Simulation summary

Formula  Symmetry  System  Theory  Remark  Result  observed
orthorhombic BaMg5Si3  Cmcm  300 K  DFT (r2SCAN)  -  lattice thermal conductivity along the a axis 2.2 W m⁻¹ K⁻¹; κL along b 1.4 W m⁻¹ K⁻¹; lattice thermal conductivity κl in the c direction 1.7 W m⁻¹ K⁻¹  -
orthorhombic CsAuTe  Pmma  300 K  r2SCAN+rVV10  -  lattice thermal conductivity 0.45 W m⁻¹ K⁻¹; lattice contribution to thermal conductivity in the isotopically pure limit 0.45 W m⁻¹ K⁻¹; polycrystalline lattice thermal conductivity (100 nm grain size) 0.38 W m⁻¹ K⁻¹; lattice thermal diffusivity 0.43 mm²/s; constant-volume heat capacity 1.05 MJ/(m³ K); heat-capacity-weighted anharmonic linewidth (% of frequency) 7.5  -
zinc-blende beryllium polonide  F-43m  300 K  DFT (r2SCAN)  -  lattice thermal conductivity 49 W m⁻¹ K⁻¹; lattice contribution to thermal conductivity in the isotopically pure limit 49 W m⁻¹ K⁻¹; polycrystalline lattice thermal conductivity (100 nm grain size) 17 W m⁻¹ K⁻¹; lattice thermal diffusivity 35 mm²/s; constant-volume heat capacity 1.40 MJ/(m³ K); heat-capacity-weighted anharmonic linewidth (% of frequency) 0.61  -
rhombohedral PbBi2Po2S2  R-3m  300 K  r2SCAN+rVV10  -  lattice thermal conductivity along the a axis 1.3 W m⁻¹ K⁻¹; κL along b 1.3 W m⁻¹ K⁻¹  -
trigonal YScTeO6  P-31c  300 K  DFT (r2SCAN)  -  lattice thermal conductivity along the a axis 10 W m⁻¹ K⁻¹; κL along b 10 W m⁻¹ K⁻¹; lattice thermal conductivity κl in the c direction 7.8 W m⁻¹ K⁻¹  -
monoclinic BaSrRhO3  C2/m  300 K  DFT (r2SCAN)  metallic, and in good metals electrons carry most of the heat; the lattice part leaves out scattering by electrons, so may be too high  lattice thermal conductivity 5.2 W m⁻¹ K⁻¹; lattice contribution to thermal conductivity in the isotopically pure limit 5.2 W m⁻¹ K⁻¹; polycrystalline lattice thermal conductivity (100 nm grain size) 3.6 W m⁻¹ K⁻¹; lattice thermal diffusivity 2.3 mm²/s; constant-volume heat capacity 2.23 MJ/(m³ K); heat-capacity-weighted anharmonic linewidth (% of frequency) 2.3  -
monoclinic Tb3Si2S8I  C2/c  300 K  DFT (r2SCAN)  -  lattice thermal conductivity along the a axis 0.60 W m⁻¹ K⁻¹; κL along b 0.81 W m⁻¹ K⁻¹; lattice thermal conductivity κl in the c direction 0.88 W m⁻¹ K⁻¹  -
NaMnCrF6  P321  at 600 K  r2SCAN+U  -  lattice thermal conductivity 1.4 W m⁻¹ K⁻¹; lattice contribution to thermal conductivity in the isotopically pure limit 1.4 W m⁻¹ K⁻¹; polycrystalline lattice thermal conductivity (100 nm grain size) 1.3 W m⁻¹ K⁻¹; lattice thermal diffusivity 0.44 mm²/s; constant-volume heat capacity 3.06 MJ/(m³ K); heat-capacity-weighted anharmonic linewidth (% of frequency) 7.7  -
cubic SnS2 (tin disulfide)  Fd-3m  600 K  DFT (r2SCAN)  -  lattice thermal conductivity 3.2 W m⁻¹ K⁻¹; lattice contribution to thermal conductivity in the isotopically pure limit 3.2 W m⁻¹ K⁻¹; polycrystalline lattice thermal conductivity (100 nm grain size) 2.1 W m⁻¹ K⁻¹; lattice thermal diffusivity 1.9 mm²/s; constant-volume heat capacity 1.70 MJ/(m³ K); heat-capacity-weighted anharmonic linewidth (% of frequency) 4.2  -
monoclinic BaSrGaGeN  P21/m  300 K  r2SCAN+rVV10  -  lattice thermal conductivity 3.2 W m⁻¹ K⁻¹; lattice contribution to thermal conductivity in the isotopically pure limit 3.2 W m⁻¹ K⁻¹; polycrystalline lattice thermal conductivity (100 nm grain size) 2.2 W m⁻¹ K⁻¹; lattice thermal diffusivity 2.0 mm²/s; constant-volume heat capacity 1.55 MJ/(m³ K); heat-capacity-weighted anharmonic linewidth (% of frequency) 2.0  -
rhombohedral Ag2TiI6O18  R-3  300 K  DFT (r2SCAN)  -  lattice thermal conductivity 1.1 W m⁻¹ K⁻¹; lattice contribution to thermal conductivity in the isotopically pure limit 1.1 W m⁻¹ K⁻¹; polycrystalline lattice thermal conductivity (100 nm grain size) 1.0 W m⁻¹ K⁻¹; lattice thermal diffusivity 0.49 mm²/s; constant-volume heat capacity 2.25 MJ/(m³ K); heat-capacity-weighted anharmonic linewidth (% of frequency) 5.9  -
Ba4Mn2O7  Cmce  at 300 K  r2SCAN+U  -  lattice thermal conductivity along the a axis 4.3 W m⁻¹ K⁻¹; κL along b 5.2 W m⁻¹ K⁻¹; lattice thermal conductivity κl in the c direction 5.3 W m⁻¹ K⁻¹  -
zircon-type ZrSiO4  -  300 K  DFT (r2SCAN)  -  lattice thermal conductivity 21 W m⁻¹ K⁻¹; lattice contribution to thermal conductivity in the isotopically pure limit 22 W m⁻¹ K⁻¹; polycrystalline lattice thermal conductivity (100 nm grain size) 13 W m⁻¹ K⁻¹; lattice thermal diffusivity 8.5 mm²/s; constant-volume heat capacity 2.52 MJ/(m³ K); heat-capacity-weighted anharmonic linewidth (% of frequency) 0.89  thermal conductivity = 5.02 W/(m K) (zircon, ceramic, 298 K)
DyMnO3  Pnma  at 600 K  r2SCAN+U  -  lattice thermal conductivity 3.0 W m⁻¹ K⁻¹; lattice contribution to thermal conductivity in the isotopically pure limit 3.0 W m⁻¹ K⁻¹; polycrystalline lattice thermal conductivity (100 nm grain size) 2.6 W m⁻¹ K⁻¹; lattice thermal diffusivity 0.88 mm²/s; constant-volume heat capacity 3.43 MJ/(m³ K); heat-capacity-weighted anharmonic linewidth (% of frequency) 4.2  -
tetragonal BaSe3 (barium triselenide)  P-421m  300 K  r2SCAN+rVV10  -  lattice thermal conductivity along the a axis 1.4 W m⁻¹ K⁻¹; κL along b 1.4 W m⁻¹ K⁻¹; lattice thermal conductivity κl in the c direction 1.3 W m⁻¹ K⁻¹  thermal conductivity = 1.07 W/(m K) (polycrystal, 295 K, total thermal conductivity of a semiconductor)
orthorhombic YOF (yttrium oxyfluoride)  Pnma  300 K  DFT (r2SCAN)  -  lattice thermal conductivity 8.1 W m⁻¹ K⁻¹; lattice contribution to thermal conductivity in the isotopically pure limit 8.1 W m⁻¹ K⁻¹; polycrystalline lattice thermal conductivity (100 nm grain size) 6.0 W m⁻¹ K⁻¹; lattice thermal diffusivity 3.3 mm²/s; constant-volume heat capacity 2.50 MJ/(m³ K); heat-capacity-weighted anharmonic linewidth (% of frequency) 2.2  -